Calculated properties

zinc-blende ZnSe; GGA-PBEsol; atomic volume: 22.4 Å3/atom [observed: volume 22.55 Å³/atom (diffraction)]
GeSi₂ [P3̄m1], uniaxially strained by +2.4% along [11̄00], zero transverse strain; Tersoff (force field); lowest optical-branch frequency at the BZ center (negative for an imaginary mode): 109.8 cm⁻¹
Zn₃V₂O₈ (zinc orthovanadate) [Cmce]; mBJ (remark: doubtful); electron effective mass m*: 4.26 mₑ
Fe₄CoNi [Pm], under +2.25% shear between [100] and [010]; GGA-PBEsol; total magnetic moment per atom: 2.05 μ_B/atom
Ga₂Al₃P₃As₂ [Cm], biaxially strained by -4.5% in the (100) plane; PBE+D3 (remark: doubtful); hole effective mass mh* harmonically averaged over directions: 0.251 mₑ
Ge₄S₂SeTe, atomically thin sheet; SCAN (remark: doubtful: it relaxed to a cell whose proportions differ from the given one's by over 8%); hole effective mass mh* harmonically averaged over directions: 0.403 mₑ
TaW [Cmmm]; DFT-LDA; electronic density of states near the Fermi level (within about 0.4 eV): 0.717 states/eV per atom
ThCr2Si2-type BaPd₂As₂, using the BaNi₂As₂ cell parameters; GGA-PBE; D(EF): 0.866 states/eV per atom